{"formula": "Mg6ZnS7", "sg": "R-3m", "xc": "GGA-PBE", "a [angstrom]": 3.687, "cell parameter along the c axis [angstrom]": 63.16, "ρ_calc [g/cm³]": 2.918, "average nearest-neighbour interatomic distance [angstrom]": 2.602, "shortest center-to-vertex distance in the S coordination polyhedron [angstrom]": 2.571, "largest S–ligand distance in the first coordination shell [angstrom]": 2.619}
{"formula": "WHf2SiO8", "sg": "Pm", "xc": "r²SCAN", "a [angstrom]": 4.684, "unit-cell edge length b [angstrom]": 2.991, "cell parameter along the c axis [angstrom]": 9.392, "ρ_calc [g/cm³]": 8.794, "average nearest-neighbour interatomic distance [angstrom]": 1.922, "lattice parameter β (conventional cell) [°]": 90.09}
{"formula": "HgZnS2", "sg": "P3m1", "case": "P = 8 GPa", "xc": "LDA", "a [angstrom]": 3.762, "cell parameter along the c axis [angstrom]": 32.15, "ρ_calc [g/cm³]": 6.955, "average nearest-neighbour interatomic distance [angstrom]": 2.299, "shortest center-to-vertex distance in the Zn coordination polyhedron [angstrom]": 2.220, "largest Zn–ligand distance in the first coordination shell [angstrom]": 2.276}
{"formula": "Ge2SiC", "sg": "P3m1", "xc": "r²SCAN", "a [angstrom]": 3.709, "cell parameter along the c axis [angstrom]": 11.97, "ρ_calc [g/cm³]": 4.315, "average nearest-neighbour interatomic distance [angstrom]": 2.131, "shortest center-to-vertex distance in the Ge coordination polyhedron [angstrom]": 1.961, "largest Ge–ligand distance in the first coordination shell [angstrom]": 2.428}
{"formula": "MoVS4", "case": "atomically thin sheet, uniaxially strained in-plane by -0.8%, normal to a shortest lattice vector", "xc": "GGA-PBEsol", "a [angstrom]": 3.143, "unit-cell edge length b [angstrom]": 5.402, "average nearest-neighbour interatomic distance [angstrom]": 2.341, "vertical height h between the lowest and highest atoms [angstrom]": 3.067, "shortest center-to-vertex distance in the Mo coordination polyhedron [angstrom]": 2.373, "largest Mo–ligand distance in the first coordination shell [angstrom]": 2.384}
{"formula": "W3MoS8", "sg": "Imm2", "case": "-2% biaxial strain parallel to (010)", "xc": "PBE+D3(BJ)", "a [angstrom]": 3.090, "unit-cell edge length b [angstrom]": 24.41, "cell parameter along the c axis [angstrom]": 5.353, "ρ_calc [g/cm³]": 7.433, "average nearest-neighbour interatomic distance [angstrom]": 2.393, "shortest center-to-vertex distance in the Mo coordination polyhedron [angstrom]": 2.389}
{"formula": "Zr4Al2CN", "sg": "P-3m1", "case": "-3% uniaxial strain along [11-20]", "xc": "GGA-PBEsol", "a [angstrom]": 3.249, "cell parameter along the c axis [angstrom]": 14.50, "ρ_calc [g/cm³]": 5.673, "average nearest-neighbour interatomic distance [angstrom]": 2.425, "shortest center-to-vertex distance in the Al coordination polyhedron [angstrom]": 2.979, "largest Al–ligand distance in the first coordination shell [angstrom]": 3.249}
{"formula": "Cs3RbPt2Cl12", "sg": "P-4m2", "xc": "GGA-PBE", "a [angstrom]": 7.434, "cell parameter along the c axis [angstrom]": 10.50, "ρ_calc [g/cm³]": 3.719, "average nearest-neighbour interatomic distance [angstrom]": 2.654, "shortest center-to-vertex distance in the Pt coordination polyhedron [angstrom]": 2.350, "largest Pt–ligand distance in the first coordination shell [angstrom]": 2.355}
{"formula": "Pb2STe", "sg": "Pmm2", "case": "+3% biaxial strain parallel to (100)", "xc": "r²SCAN", "a [angstrom]": 4.326, "unit-cell edge length b [angstrom]": 6.471, "cell parameter along the c axis [angstrom]": 4.746, "ρ_calc [g/cm³]": 7.175, "average nearest-neighbour interatomic distance [angstrom]": 2.970, "shortest center-to-vertex distance in the S coordination polyhedron [angstrom]": 2.809}
{"formula": "NaNiTi2O6", "sg": "C222", "xc": "PBE+U", "a [angstrom]": 6.011, "unit-cell edge length b [angstrom]": 9.863, "cell parameter along the c axis [angstrom]": 6.044}
{"formula": "Ta6Mo", "sg": "C2/m", "case": "+1% uniaxial strain parallel to [010]", "xc": "GGA-PBEsol", "a [angstrom]": 10.27, "unit-cell edge length b [angstrom]": 3.275, "cell parameter along the c axis [angstrom]": 7.289, "ρ_calc [g/cm³]": 16.18, "average nearest-neighbour interatomic distance [angstrom]": 2.774, "shortest center-to-vertex distance in the Mo coordination polyhedron [angstrom]": 2.752}
{"formula": "4H-ZnS", "sg": "P6_3mc", "case": "relaxed from P63mc", "xc": "GGA-PBE", "a [angstrom]": 3.848, "cell parameter along the c axis [angstrom]": 12.60, "ρ_calc [g/cm³]": 4.006, "average nearest-neighbour interatomic distance [angstrom]": 2.358, "minimum Zn–neighbor distance d_min [angstrom]": 2.357, "observed": "a = 3.81, c = 12.45 Å (4H); ZnS (wurtzite, P63mc): density = 4.03 g/cm³"}
{"formula": "MgCd5S3Se3", "sg": "P3m1", "case": "-0.5% biaxial strain in the (0001) plane", "xc": "GGA-PBE", "a [angstrom]": 4.249, "cell parameter along the c axis [angstrom]": 20.93, "ρ_calc [g/cm³]": 4.666, "average nearest-neighbour interatomic distance [angstrom]": 2.570, "shortest center-to-vertex distance in the S coordination polyhedron [angstrom]": 2.464, "largest S–ligand distance in the first coordination shell [angstrom]": 2.586}
{"formula": "BaAgBi", "sg": "P63/mmc", "case": "at 0.5 GPa", "xc": "r²SCAN", "a [angstrom]": 4.968, "cell parameter along the c axis [angstrom]": 9.262, "ρ_calc [g/cm³]": 7.618, "average nearest-neighbour interatomic distance [angstrom]": 3.141, "shortest center-to-vertex distance in the Bi coordination polyhedron [angstrom]": 2.868, "largest Bi–ligand distance in the first coordination shell [angstrom]": 2.868, "observed": "BaAgBi (P63/mmc) at ambient pressure: a = 4.942, c = 9.125 Å (293 K, diffraction)"}
{"formula": "Cd3TeO6", "sg": "P21/c", "case": "-1% biaxial strain in the (001) plane", "xc": "GGA-PBEsol", "a [angstrom]": 5.461, "unit-cell edge length b [angstrom]": 5.607, "cell parameter along the c axis [angstrom]": 9.798, "ρ_calc [g/cm³]": 7.433, "average nearest-neighbour interatomic distance [angstrom]": 2.028, "shortest center-to-vertex distance in the O coordination polyhedron [angstrom]": 1.930, "observed": "Cd3TeO6 (P21/c): a = 5.499, b = 5.639 Å (X-ray diffraction, on the paper's own axes)"}
{"formula": "Sr2MnGa3As4", "sg": "P2/m", "xc": "GGA-PBE", "a [angstrom]": 9.677, "unit-cell edge length b [angstrom]": 4.124, "cell parameter along the c axis [angstrom]": 12.66, "lattice parameter β (conventional cell) [°]": 94.60}